{"formula": "β′-molybdenum(VI) oxide", "expt.": "MoO3 (orthorhombic MoO3 type, Pnma): formation enthalpy -180.3 kcal/mol, or -1.955 eV/atom (298 K)", "xc": "r2SCAN", "heat of formation [eV atom⁻¹]": -2.07}
{"formula": "Hf(CN2)2", "sg": "C2/c", "xc": "r²SCAN+rVV10", "heat of formation [eV atom⁻¹]": -0.62}
{"formula": "TiPt5Cd2", "sg": "P4/mmm, no. 123", "xc": "r2SCAN", "heat of formation [eV atom⁻¹]": -0.65}
{"formula": "MgHf2RhPd2Sb3", "sg": "P3m1", "xc": "r2SCAN", "heat of formation [eV atom⁻¹]": -0.86}
{"formula": "Ti2NbO", "sg": "P21", "xc": "r²SCAN+rVV10", "heat of formation [eV atom⁻¹]": -1.50}
{"formula": "Nb4VBeZn2", "sg": "I4/mcm, no. 140", "xc": "r2SCAN", "heat of formation [eV atom⁻¹]": -0.08}
{"formula": "Zn5Ga6O14", "sg": "P-1, no. 2", "xc": "r2SCAN", "heat of formation [eV atom⁻¹]": -1.88}
{"formula": "CdCr2Te4", "sg": "Fd-3m, no. 227", "xc": "r2SCAN", "heat of formation [eV atom⁻¹]": -0.49}
{"formula": "K3Ag2", "sg": "C2/c", "xc": "r2SCAN", "heat of formation [eV atom⁻¹]": 0.07}
{"formula": "Ba4SrFeW2O12", "sg": "C2/m, no. 12", "xc": "r²SCAN+U", "heat of formation [eV atom⁻¹]": -2.82}
{"formula": "Tb4As3", "sg": "I-43d", "xc": "r²SCAN+rVV10", "heat of formation [eV atom⁻¹]": -1.50}
{"formula": "GaAlO3", "sg": "I-4m2", "xc": "r2SCAN", "heat of formation [eV atom⁻¹]": -2.51}
{"formula": "ZrCuAl4", "sg": "I4/mmm, no. 139", "xc": "r2SCAN", "heat of formation [eV atom⁻¹]": -0.42}
{"formula": "CsInSe2", "sg": "C2/c, no. 15", "xc": "r²SCAN+rVV10", "heat of formation [eV atom⁻¹]": -1.16}
{"formula": "ZrRhAs", "sg": "F-43m, no. 216", "xc": "r2SCAN", "heat of formation [eV atom⁻¹]": -1.16}
{"formula": "Y2ThRu2", "sg": "C2/c, no. 15", "xc": "r2SCAN", "heat of formation [eV atom⁻¹]": -0.42}
{"formula": "ordered Ta0.5Nb0.5Ni3", "sg": "P4/mmm, no. 123", "xc": "revTPSS", "heat of formation [eV atom⁻¹]": -0.33}
{"formula": "Li2H", "sg": "R-3m", "xc": "optB86b-vdW", "heat of formation [eV atom⁻¹]": -0.27}
{"formula": "Ti2AlC", "sg": "P4/nmm, no. 129", "xc": "r2SCAN", "heat of formation [eV atom⁻¹]": -0.63}
{"formula": "NiAs-type vanadium monotelluride", "sg": "P6_3/mmc, no. 194", "xc": "r2SCAN", "heat of formation [eV atom⁻¹]": -0.63}
{"formula": "LaGd2AcCu2TiO10", "sg": "P21", "xc": "r²SCAN+U", "heat of formation [eV atom⁻¹]": -3.05}
{"formula": "Fe2Al2SiTe2", "sg": "P21/m", "xc": "r2SCAN", "heat of formation [eV atom⁻¹]": -0.30}
{"formula": "Sr6AuAl7O16", "sg": "I-42d, no. 122", "xc": "r2SCAN", "heat of formation [eV atom⁻¹]": -3.16}
{"formula": "Ir3Ge2Te", "sg": "P2_1/c, no. 14", "xc": "r²SCAN+rVV10", "heat of formation [eV atom⁻¹]": -0.25}
{"formula": "InMoO4", "sg": "Cmmm, no. 65", "xc": "r²SCAN+U", "heat of formation [eV atom⁻¹]": -1.96}
{"formula": "barium iodate", "sg": "P2_1/c, no. 14", "expt.": "Ba(IO3)2 (C2/c): formation enthalpy -1027 kJ/mol (compiled standard thermochemical table)", "xc": "r²SCAN+rVV10", "heat of formation [eV atom⁻¹]": -1.11}
{"formula": "CsCl-type yttrium antimonide", "sg": "Pm-3m, no. 221", "expt.": "YSb (NaCl type, Fm-3m): formation enthalpy -50 kcal/mol", "xc": "r²SCAN+rVV10", "heat of formation [eV atom⁻¹]": -0.97}
{"formula": "Bi2Zn3O6", "sg": "I-43m, no. 217", "xc": "HSE06", "heat of formation [eV atom⁻¹]": -1.30}
{"formula": "GeWO4", "sg": "P2_13, no. 198", "xc": "r²SCANh", "heat of formation [eV atom⁻¹]": -1.86}
{"formula": "Mn5Ti3GeO18", "sg": "Cm", "xc": "r2SCAN", "heat of formation [eV atom⁻¹]": -2.39}
{"formula": "CsBaP", "sg": "Pbcn", "xc": "r²SCAN+rVV10", "heat of formation [eV atom⁻¹]": -0.91}
{"formula": "Bi8WMo2TeO24", "sg": "P2_1, no. 4", "xc": "r2SCAN", "heat of formation [eV atom⁻¹]": -1.64}